Simulation summary

Task: estimate the r²SCAN+rVV10 result for the (100) rutile titania surface (space group #136) (11.6 Å thick film).
Answer: ionisation energy 8.03 eV
In experiments on TiO2 (P42/mnm), the ionisation energy is 7.36 eV (single crystal, (001) face, photoelectron spectroscopy).

Task: estimate the PBEsol result for the (010) face of diaspore (HAlO2) (5.7 Å thick film).
Answer: electron affinity (EA) 2.81 eV

Task: estimate the PBE+D3 result for Ag11CuSn4 (space group Pmm2).
Answer: near-Fermi-level density of states (DOS, window half-width ≈ 0.4 eV) 0.256 states/eV per atom

Task: estimate the r²SCAN result for the (110) WMoN surface (space group #109) (4.5 Å thick film) (remark: doubtful: it includes the strain energy of another functional's geometry).
Answer: surface energy γ 2.93 J/m²

Q: What does PBEsol+D3(BJ) give for a two-dimensional (2D) nanosheet of antimony(III) telluride (space group #166) (1-layer)?
A: The electron affinity (EA) is 4.02 eV.

Q: What does SCAN give for Pd6GeSi2 (space group #143)?
A: The near-Fermi-level density of states (DOS, window half-width ≈ 0.4 eV) is 0.213 states/eV per atom.

Q: What does PET-MAD-S 1.6 (machine-learned potential) give for TiTaGe2Si2 (space group #5)?
A: The bulk modulus K is 144 GPa.

Task: estimate the r²SCAN result for the (100) Si2CGe surface (space group #31) (8.4 Å thick film) (remark: doubtful: it includes the strain energy of another functional's geometry).
Answer: surface energy γ 1.18 J/m²

Q: What does r²SCAN give for InGa3SbP3 (space group #160)?
A: The effective mass of electrons is 0.10 m_e.

Q: What does PBE give for Sr2HfZrO6 (space group I4/m)?
A: The E_f is -3.29 eV atom⁻¹.

Task: estimate the rev-vdW-DF2 result for a substitutional silicon impurity at the bismuth site in bismuth tribromide (space group #12) (1/8 substitution).
Answer: total spin moment per cell 0.999 μ_B and maximum atom-resolved spin moment 0.245 μ_B

Q: What does PET-MAD-S 1.6 (machine-learned potential) give for SrLaBi (space group #139)?
A: The cell volume per atom is 36.3 Å³ per atom.

Task: estimate the HSE06@PBE result for a two-dimensional (2D) nanosheet of CdI2-type platinum(IV) oxide (5 layers thick).
Answer: calculated band-gap energy 2.85 eV
Experiment gives PtO2 (P-3m1) a band gap of 1.8 eV (nanostructure, quoted from Jin et al.).

Task: estimate the PBE result for a neutral As-on-In antisite (next to 3 As and 1 Sb) in In3GaAs2Sb2 (space group R3m) (32-atom cell, from the pure elements).
Answer: formation energy E_f 1.41 eV

Task: estimate the MACE-MPA-0 (machine-learned potential) result for a substitutional tin impurity at the bismuth site in CaCdBiF (space group #129) (1/8 substitution).
Answer: substitution energy 0.14 eV

Q: What does PBE give for the (001) surface of Mn2AlSb (space group P21) (4.9 Å film)?
A: The work function is 4.34 eV.

Q: What does PBE give for ScBi2FeO6 (space group #146)?
A: The calculated largest gap near EF is 1.122 eV and the calculated HOMO-LUMO gap is 1.122 eV.

Q: What does PBEsol give for Re3N (space group #187)?
A: The near-Fermi-level density of states (DOS, window half-width ≈ 0.2 eV) is 0.444 states/eV per atom and the Fermi-surface average of vF is 6.013 10⁵ m/s.

Task: estimate the PBEsol result for the (010) surface of GaAl (space group Cm) (7.4 Å film) (remark: doubtful).
Answer: near-Fermi-level density of states (DOS, window half-width ≈ 0.2 eV) 0.358 states/eV per atom

Q: What does PET-OMAD-S+D3(BJ) (machine-learned potential) give for Bi2Sb2STe2Se3 (space group #6)?
A: The E_f is -0.27 eV atom⁻¹.

Task: estimate the r²SCAN result for a neutral Al vacancy (site 3 of 3) in GaAlN2 (space group Cm) (24-atom cell) (remark: doubtful).
Answer: total spin moment per cell 3 μ_B

Task: estimate the PET-OMat-S (machine-learned potential) result for a neutral vacancy on the tantalum sublattice in TiTaNbC3 (space group #107) (30-atom cell, chemical potentials of the pure elements).
Answer: formation energy E_f 5.16 eV

Task: estimate the PBEsol result for In4SbPAs2 (space group #6).
Answer: cell volume per atom 29.1 Å³ per atom

Q: What does PBEsol give for the (010) Nb2Cr2CN surface (space group #11) (7.6 Å thick film) (remark: doubtful)?
A: The net magnetic moment μ is 0.18 μB per atom.